First-principles data

Compound	Symmetry	Case	Method	Remark	Result	measured
LaZn2GaAl	Imm2	-	mBEEF	-	D(E) averaged from about 0.2 eV below to about 0.2 eV above E$_{F}$ 0.281 states/eV per atom	-
Sc3Ga2Al3N8	P3m1	Fe substituting for Ga (site 2 of 2), 1 in 6	PBEsol+SOC	-	cell spin magnetic moment 4.995 Bohr magnetons; largest single-site spin moment (m$_{max}$) 3.743 Bohr magnetons; maximum absolute local orbital moment 0.022 Bohr magnetons	-
InCr$_{2}$Cl$_{6}$	P-31m	(11-20) face, film thickness 9.3 Å	r2SCAN	-	average nearest-neighbor distance ⟨d$_{NN}$⟩ 2.413 angstrom; distance between the top and bottom atomic planes of the slab 8.986 angstrom; shortest nearest-neighbor distance 2.313 angstrom	-
ZnAuZr$_{2}$	P4/mmm	-	r2SCAN+SOC	-	average volume per atom 18.9 Å3/atom	-
SrSnO$_{3}$ (strontium stannate)	Imma	vanadium replacing Sn, substituted fraction x = 1/6	r2SCAN	-	substitution energy E$_{sub}$ -2.24 eV	-
Al$_{6}$Cu$_{2}$AgNi	P3m1	-	vdW-DF3-opt1	-	D(E) averaged from about 0.2 eV below to about 0.2 eV above E$_{F}$ 0.285 states/eV per atom	-
MoWRu6Ge8	R3	-	SCAN+rVV10	doubtful: it includes the strain energy of another functional's geometry	ΔH$_{mix}$ relative to WRu$_{3}$Ge$_{4}$ (R3) and MoRu$_{3}$Ge$_{4}$ (R3) -3.541 meV atom⁻¹	-
Hf4Zr2FeAs2	Amm2	-	r2SCAN	-	mean interatomic distance between hafnium and its 2 nearest neighbouring atoms 2.779 angstrom	-
PtGe$_{2}$ (platinum digermanide)	Pnnm	(110) face, film thickness 8.5 Å	PBEsol	-	E$_{vac}$ − E$_{F}$ 4.25 eV	-
CuC$_{4}$N$_{2}$H$_{4}$Cl$_{2}$	-	nanosheet	HSE12	-	calculated widest DOS gap near the Fermi level E$_{F}$ 3.452 eV; calculated gap between the highest occupied and lowest unoccupied levels 3.452 eV; largest single-site spin moment (m$_{max}$) 0.726 Bohr magnetons	-
HgPtCs$_{2}$Br$_{6}$	I4/mmm	-	r2SCAN	-	enthalpy of formation -1.24 eV atom⁻¹	-
TaNb$_{4}$TiC$_{6}$	P1	P replacing C (P$_{\mathrm{C}}$) (next to 3 Nb, 1 Ta and 2 Ti), substituted fraction x = 1/18	HSE06	-	D(E) averaged from about 0.4 eV below to about 0.4 eV above E$_{F}$ 0.264 states/eV per atom	-
Al$_{2}$Cs$_{2}$P$_{2}$O$_{9}$	P-1	Zn replacing Al (Zn$_{\mathrm{Al}}$), substituted fraction x = 1/4	HISS	-	calculated widest DOS gap near the Fermi level E$_{F}$ 4.133 eV; calculated gap between the highest occupied and lowest unoccupied levels 2.991 eV; cell spin magnetic moment 1 Bohr magnetons; largest single-site spin moment (m$_{max}$) 0.799 Bohr magnetons	-
ScRbSe$_{2}$O$_{6}$	P6$_{3}$mc	neutral vacancy on the O sublattice (V$_{\mathrm{O}}$) (3-fold site), 40-atom supercell	LDA	-	calculated widest DOS gap near the Fermi level E$_{F}$ 2.043 eV; calculated gap between the highest occupied and lowest unoccupied levels 2.043 eV	undoped ScRbSe2O6 (P63mc): optical gap = 4.9 eV (298 K, UV-vis diffuse reflectance)
AlAg$_{7}$	I4/mmm	-	EAM (force field)	-	G$_{VRH}$ 29.99 GPa; VRH Young's modulus 81.77 GPa; elastic stiffness coefficient c$_{11}$ 121.4 GPa; elastic stiffness coefficient c$_{12}$ 88.07 GPa; elastic stiffness coefficient c$_{13}$ 89.21 GPa; elastic stiffness coefficient c$_{33}$ 122.7 GPa	-
Sn$_{2}$GeS$_{3}$Se$_{3}$	P3m1	neutral Ge on the Sn site (Ge$_{\mathrm{Sn}}$) (site 2 of 2), 36-atom supercell	r2SCAN+D3(BJ)	-	average displacement of first-nearest-neighbor atoms away from the defect site -0.103 angstrom; max. displacement of host atoms 0.116 angstrom	-